Computed values

Q: What does DFT-PBE give for Cd3ZnS4 (space group P-43m) (on the lattice of Cd3ZnSe4)?
A: The calculated E_gap is 0.83 eV.

Q: What does HSE06@PBE give for InB2AlP4 (space group Amm2) (-1% uniaxial deformation along [001])?
A: The calculated E_gap is 1.06 eV.

Q: What does WC give for NbSn4S8Se2 (space group P3m1)?
A: The calculated E_gap is 0.00 eV.

Task: estimate the GW (G0W0@PBE) result for LiAgS (space group F-43m).
Answer: calculated E_gap 1.15 eV

Q: What does PBE0@PBE give for vacancy-ordered double perovskite Rb2TeCl6 (space group Fm-3m)?
A: The calculated E_gap is 4.13 eV.
In experiments on it, the optical gap is 2.38 eV (300 K, diffuse reflectance).

Task: estimate the DFT-PBE result for SrCaSn2O6 (space group I-42m).
Answer: calculated E_gap 1.97 eV

Q: What does HSE06@PBE give for In4Ga4SSe7 (space group Pm) (+1.2% uniaxial deformation along [010])?
A: The calculated E_gap is 1.11 eV.

Task: estimate the DFT (r2SCAN) result for a sheet of GeSnSe4.
Answer: calculated E_gap 0.47 eV

Q: What does WC give for InGaN2 (space group P3m1) (at 6 GPa)?
A: The calculated E_gap is 0.31 eV.
Measurements on In0.5Ga0.5N (alloy, wurtzite, P63mc) find a band gap of 1.75 eV (film, 295 K, optical absorption).

Task: estimate the PBE0@PBE result for 6H-RbMgF3.
Answer: calculated E_gap 10.06 eV

Task: estimate the RPBE result for Ta2AsP (space group Imm2) (-3% biaxial strain in the (001) plane, other dimensions held).
Answer: calculated E_gap 0.00 eV

Task: estimate the DFT (r2SCAN) result for ScCdInO4 (space group R3m).
Answer: calculated E_gap 1.73 eV

Task: estimate the DFT-PBE result for Mg6Zn2AlN (space group P4/mmm).
Answer: calculated E_gap 0.00 eV

Task: estimate the LAK result for Ti3Pb3S2O2 (space group C2).
Answer: calculated E_gap 0.00 eV

Q: What does DFT-PBE give for HfTi4N5 (space group R-3m) (+1.5% uniaxial deformation along [11-20])?
A: The calculated E_gap is 0.00 eV.

Q: What does r2SCAN+D3(BJ) give for Sn3S2Se4 (space group P-3m1)?
A: The calculated E_gap is 0.93 eV.

Task: estimate the GW (G0W0@PBE) result for Al4PAs3 (space group Amm2).
Answer: calculated E_gap 1.91 eV

Q: What does hybrid DFT (HSE06) give for LaSc2BiO6 (space group R32)?
A: The calculated E_gap is 2.94 eV.

Task: estimate the DFT (r2SCAN) result for B20 CoSi (space group P213) (at 8 GPa).
Answer: calculated E_gap 0.00 eV

Q: What does GLLB-SC give for Ga2PAs (space group P3m1) (biaxially strained by +3% in the (0001) plane, cell otherwise fixed)?
A: The calculated E_gap is 1.10 eV.
When unstrained Ga2PAs (alloy, F-43m) is measured, the band gap is 2.0 eV (300 K).

Task: estimate the DFT-PBEsol result for TiGeO4 (space group R-3m).
Answer: calculated E_gap 4.06 eV

Task: estimate the LDA (VWN) result for B1 LiCl (-0.8% uniaxial deformation along [001]).
Answer: calculated E_gap 6.24 eV
Experiment gives unstrained LiCl (Fm-3m) an optical gap of 8.6 eV (lowest absorption peak).

Task: estimate the HSE06@PBE result for YTaO4 (space group P-4m2).
Answer: calculated E_gap 4.38 eV
In experiments on YTaO4 (phase not stated), the optical gap is 5.0 eV (luminescence excitation spectrum).

Task: estimate the HSE06@PBE result for SnGeSTe (space group R3m).
Answer: calculated E_gap 0.56 eV

Task: estimate the HSE06@PBE result for Zr3Si3N8 (space group Imm2) (on the lattice of Ge3Si3N8).
Answer: calculated E_gap 1.84 eV

Q: What does WC give for CdZn3Se2Te2 (space group Pm)?
A: The calculated E_gap is 0.45 eV.

Task: estimate the DFT (LDA) result for Li4Fe3NiO8 (space group R-3m).
Answer: calculated E_gap 0.00 eV

Task: estimate the DFT (LDA) result for Si4C3Ge (space group Amm2).
Answer: calculated E_gap 0.00 eV

Task: estimate the TASK result for rhombohedral MoS2.
Answer: calculated E_gap 1.01 eV

Q: What does HSE06@PBE give for CsNaPb2F6 (space group R3)?
A: The calculated E_gap is 4.91 eV.

Task: estimate the MS2 result for LuCu2Si2 (space group I4/mmm).
Answer: calculated E_gap 0.00 eV
Measurements on it find a band gap of 0 eV (a metal, no gap).

Q: What does PBEsol0 give for cubic PbTiO3 (space group Pm-3m)?
A: The calculated E_gap is 3.42 eV.